First-principles data

Within PET-OMAD-S (machine-learned potential), Sc4AlGaN6 (space group C2) is found to have a cell volume per atom of 10.4 Å^3/atom.
SnTiBa2O6 (space group Pmm2, no. 25) (+2% isotropic strain within the (001) plane) was studied in DFT-PBE (remark: without LO-TO splitting), where its top zone-centre optical mode equals 635 cm⁻¹.
2H-SnS2 (space group P-3m1, no. 164) (+1% isotropic strain within the (0001) plane) was studied in r2SCAN+rVV10 (remark: without LO-TO splitting), where its top zone-centre optical mode equals 343 cm⁻¹. Experimentally, unstrained SnS2 (P-3m1) has a highest zone-centre phonon of 339 cm⁻¹ (single crystal, room-temperature far-infrared reflectivity).
Within PET-OMat-S (machine-learned potential), In4P2AsSb (space group C2) is found to have an E_f of -0.17 eV atom⁻¹.
Within PBE0@PBE, a 2D form of W2Se3Te (ΔL/L0 = +2.25% along the in-plane direction orthogonal to a shortest lattice vector, other dimensions clamped) is found to have a calculated minimum direct band gap of 2.380 eV.
Within rev-vdW-DF2, CdSn3O4 (space group P3m1, no. 156) is found to have an E_f of -1.23 eV atom⁻¹.
Within DFT (LDA), MoAs (space group P63/mmc, no. 194) is found to have a ρ of 9.079 g/cm^3, an average nearest-neighbor distance of 2.528 Å, a unit-cell parameter a of 3.288 Å, a lattice parameter c of 6.675 Å and an average of the 6 shortest interatomic distances from the As site of 2.528 Å.
A 2D form of MoTa4S10 (under an in-plane biaxial strain of +0.8%) was studied in DFT-PBE, where its DOS near EF (about ±0.2 eV) equals 0.513 states/eV per atom, its E_strained − E_unstrained equals 1.944 meV per atom and its mean in-plane stress (σxx + σyy)/2 (negative in compression) equals 1.206 N/m.
Within DFT-PBEsol, AuSn (space group P63/mmc, no. 194) (remark: doubtful) is found to have an average electron speed at the Fermi level of 7.874 10⁵ m/s.
Within PET-OMAD-S (machine-learned potential), Sn8SiC (space group Imm2, no. 44) (remark: without LO-TO splitting) is found to have a top zone-centre optical mode of 385 cm⁻¹.
WMoN2 (space group P-3m1) was studied in DFT-PBEsol, where its ρ equals 12.92 g/cm^3, its average nearest-neighbor distance equals 2.166 Å, its unit-cell parameter a equals 2.830 Å, its lattice parameter c equals 5.701 Å and its average of the 6 shortest interatomic distances from the W site equals 2.164 Å.
Within DFT-PBE, K2SnCl6 (space group P21/c) (remark: doubtful: it includes the strain energy of another functional's geometry) is found to have an E_f of -1.51 eV atom⁻¹. Experimentally, K2SnCl6 (Fm-3m) has a formation enthalpy of -1477 kJ/mol (298 K).
BaFe2PBi (space group I4mm, no. 107) was studied in DFT-PBEsol, where its magnetic moment per atom equals 0.06 μB per atom.
Within MACE-MPA-0 (machine-learned potential), zinc-blende GaAs (space group F-43m) (+2.25% shear strain between [110] and [001]) is found to have a lowest zone-center optical phonon frequency (negative if imaginary) of 245.8 cm⁻¹.
Within DFT-PBEsol, InScLu2N4 (space group I-4m2, no. 119) is found to have a cell volume per atom of 12.5 Å^3/atom.
Fe4Ba2P3Br3 (space group Amm2, no. 38) (uniaxial strain ∥ [100]: +3%) was studied in DFT-PBEsol, where its calculated Eg equals 0.00 eV.